Calculated properties

Formula & Space group & System & experiment & Theory & Remark & Result \\
\hline
C8H4Cr2O8P2 & Cmce & - & - & mBEEF & - & computed band gap 2.3 eV \\
Pb2Sn4STe5 & P3m1, no. 156 & - & - & r2SCAN meta-GGA & - & volume 32 Å³ per atom \\
hexagonal SrNiO3 & P63/mmc & at 3 GPa & - & DFT (PBEsol) & - & onset of strong absorption (10 per μm) 1.715 eV; reflectance at 589 nm 40.58 %; refractive index at 589 nm 3.831; extinction coefficient at 589 nm 1.565; refractive index at 193 nm 1.266; extinction coefficient at 193 nm 1.219 \\
VMo3Se8 & Pmm2, no. 25 & - & - & r2SCAN meta-GGA & - & density of states within about 0.4 eV of the Fermi level 0.326 states/eV per atom \\
OsU2C2 & I4/mmm, no. 139 & biaxially strained by +1.2% in the (001) plane & - & DFT (PBEsol) & - & strain normal to the (001) plane -0.630 % \\
ZnSiPAs & Cc & - & - & DFT (PBEsol) & - & lattice constant a 7.742 Å; lattice constant b 7.742 Å; lattice constant c 6.564 Å; density 4.140 g/cm³; mean distance to the nearest neighbour 2.307 Å; β of the conventional cell 125.6 ° \\
MnP-type ruthenium monophosphide & - & 4 GPa & - & DFT (PBEsol) & - & volume 13 Å³ per atom \\
AlGaIn2O6 & Cm, no. 8 & biaxially strained by +0.5% in the (010) plane & - & r2SCAN meta-GGA & - & volume 12 Å³ per atom \\
IrNiSi & P4/nmm & - & - & optB88-vdW & doubtful: it includes the strain energy of another functional's geometry & formation energy -0.4 eV per atom \\
MnPtS2 & R-3m & - & - & PET-OMat-S (machine-learned potential) & without LO-TO splitting & highest zone-center phonon frequency 438 cm⁻¹ \\
Pb2S3 & P21/c & - & - & SG4 & - & density of states within about 0.4 eV of the Fermi level 0.262 states/eV per atom \\
SiSb4S7 & P-3m1, no. 164 & - & - & rev-vdW-DF2 & doubtful: the gap is so narrow that the bands may be inverted & mean electron effective mass 0.21 electron masses \\
C8H6BrN3O2 & P-1, no. 2 & biaxially strained by +2.4% in the (001) plane & - & HSE06+D3(BJ) & - & computed smallest direct gap 3.996 eV \\
C8H6S2 & P21/c, no. 14 & - & - & TASK & doubtful & mean electron effective mass 3.19 electron masses \\
CuNa2Cl3 & I4/mmm, no. 139 & - & - & HSE06 hybrid DFT & - & formation energy -1.4 eV per atom \\
VTi3O8 & Immm, no. 71 & biaxially strained by +1.5% in the (100) plane & - & r2SCAN meta-GGA & - & largest spin moment on one atom 0.968 μB; energy relative to the unstrained cell 5.142 meV/atom; mean in-plane stress, positive in tension 5.458 GPa \\
ZnSnSe2 & P4/mmm, no. 123 & - & - & DFT-LDA & doubtful: it includes the strain energy of another functional's geometry & formation energy -0.3 eV per atom \\
yavapaiite-type SrGeP2O8 & C2/m, no. 12 & biaxially strained by +2.4% in the (001) plane & unstrained SrGeP2O8 (C2/c): volume 12.17 Å³/atom (293 K, diffraction) & DFT (PBEsol) & - & volume 13 Å³ per atom \\
IrCu6 & R-3m & - & - & DFT (PBEsol) & - & volume 12 Å³ per atom \\
Pt3Co4Fe3 & P3m1, no. 156 & - & - & r2SCAN meta-GGA & - & net magnetic moment 1.7 μB per atom \\
C3H3BrO2 & Cmc21, no. 36 & 2 GPa & - & OFR2 & - & hole mass (harmonic mean over directions) 4.040 m_e; median energy of the optical transitions 8.220 eV \\
ordered CdTe0.375Se0.625 & Cm, no. 8 & - & - & r2SCAN+rVV10 & - & formation energy -0.5 eV per atom \\
Mn2TaHf & P4/mmm, no. 123 & - & - & MGGAC & - & net magnetic moment 0.1 μB per atom \\
AgPd2Zn & Fm-3m, no. 225 & - & - & LDA (VWN) & - & density of states within about 0.2 eV of the Fermi level 0.201 states/eV per atom; mean Fermi velocity 9.028 10⁵ m/s \\